Ta₂O₅ (tantalum pentoxide) (space group Pmmn), biaxial ε∥ = -3%, (001) plane
functional: PET-OMat-S (machine-learned potential)
Tr(κL)/3 at 300 K: 5.982 W/m·K
average κL at 300 K (isotopically pure): 5.988 W/m·K
experimental value: Ta2O5 (phase not stated): thermal conductivity 0.2 W/(m K) (thin film coating, photothermal displacement)

YNi2SiAs (space group Fmm2)
functional: GGA-PBEsol
volume per atom: 14.9 Å³ per atom

HfV3S3Se5 (space group P3m1)
functional: rVV10
density of states within about 0.4 eV of the Fermi energy: 0.643 states/eV per atom
near-EF spin polarization: 63.20 %
arithmetic mean of the Voigt and Reuss shear moduli: 22.08 GPa
isotropic Young's modulus in the Voigt–Reuss–Hill (VRH) scheme: 55.44 GPa
second-order elastic constant C11: 101.0 GPa
second-order elastic constant C12: 29.67 GPa

Sr₂Ca₄TeS₅ (space group C2)
functional: r²SCAN+D3(BJ)
remark: doubtful
electron effective mass: 0.43 mₑ

D1a MoNi₄, biaxial ε∥ = +1.5%, (001) plane
functional: SevenNet-0 (machine-learned potential)
softest optical mode frequency at q = 0 (negative if unstable): 157.6 1/cm

RbIn₂TlSe₄ (space group P6̄m2), biaxial ε∥ = +2%, (101̄0) plane
functional: SevenNet-0 (machine-learned potential)
E_strain: 3.272 meV atom⁻¹
average of the two in-plane principal stresses (tension taken as positive): 0.882 GPa

GaAl₂N₂P (space group Cm), biaxial ε∥ = -1.2%, (100) plane
functional: B3LYP
calculated band-gap energy: 1.46 eV

Mo4Cu (space group I4/m)
functional: GGA-PBEsol
heat of formation: 0.23 eV/atom

HgGa₄Sb₄Te (space group R3m), +2% axial strain along [112̄0] at fixed cross-section
functional: PET-OMat-S (machine-learned potential)
softest optical mode frequency at q = 0 (negative if unstable): 21.17 1/cm

ZrRhPdCu (space group Pmmm)
functional: PET-OMAD-S (machine-learned potential)
softest optical mode frequency at q = 0 (negative if unstable): 141.2 1/cm

fluorite-type strontium bromide
functional: r2SCAN meta-GGA
remark: without LO-TO splitting
highest-frequency Γ mode without LO–TO splitting: 115 1/cm

ordered AgCl₀.₇₅Br₀.₂₅ (space group I4̄2m)
functional: GGA-PBEsol
electron effective mass: 0.24 mₑ

Ba₃HfZrTiO₉ (space group P3m1)
functional: MGGAC
electron effective mass: 0.72 mₑ

Sr₂PdH₄ (space group I4/mmm)
functional: DFT-LDA
volume per atom: 13.8 Å³ per atom

K₃AlP₂ (space group Ibam)
functional: r²SCAN+D4
softest optical mode frequency at q = 0 (negative if unstable): 68.88 1/cm
average high-frequency dielectric constant: 5.236
n_avg (long-wavelength limit, mean over directions): 2.288

CaFeOS (space group P21), +2.4% biaxial strain in the (100) plane, other dimensions held
functional: r²SCAN+rVV10
total magnetic moment per atom: 0.00 μB/atom

Pb4HgS3Se2 (space group R3m)
functional: r2SCAN meta-GGA
heat of formation: -0.56 eV/atom

CuAgSn8 (space group C222)
functional: GGA-PBEsol
density ρ: 7.709 g/cc
mean nearest-neighbor separation: 2.769 Å
unit cell dimension a: 6.448 Å
cell parameter along the b axis: 11.59 Å
c lattice constant: 6.463 Å
⟨dNN⟩ (Cu site, 8-fold coordination): 2.760 Å

RbZnP (space group P6̄m2)
functional: r2SCAN meta-GGA
Tr(κL)/3 at 300 K: 4.899 W/m·K
lattice thermal conductivity κ⊥ (normal to c) at 300 K: 6.335 W/m·K
c-axis κ_lat at 300 K: 2.026 W/m·K
average κL at 300 K (isotopically pure): 5.126 W/m·K

Cs₂MoF₅ (space group P4/mmm), biaxial ε∥ = +0.75%, (001) plane
functional: PBEsol+DMFT
remark: not the ground state
maximum dynamically screened moment of a d shell in the paramagnetic state: 2.853 μ_B
largest instantaneous d-electron local moment: 2.950 μ_B

scheelite lutetium orthovanadate, biaxial ε∥ = +2.4%, (110) plane
functional: TPSSh
calculated band-gap energy: 3.46 eV
experimental value: unstrained LuVO4 (I41/amd): band gap 3.79 eV (normal-incidence reflectance maximum)

SrNi2Si2N (space group I4/mmm), +1% uniaxial strain along [100]
functional: MACE-MPA-0 (machine-learned potential)
softest optical mode frequency at q = 0 (negative if unstable): 107.1 1/cm

Sc4GeSe2O (space group P2/m)
functional: r2SCAN meta-GGA
heat of formation: -1.81 eV/atom

Li₄NCl (space group R3̄m), biaxial ε∥ = -0.5%, (0001) plane
functional: PBE0@PBE
calculated direct band gap: 3.822 eV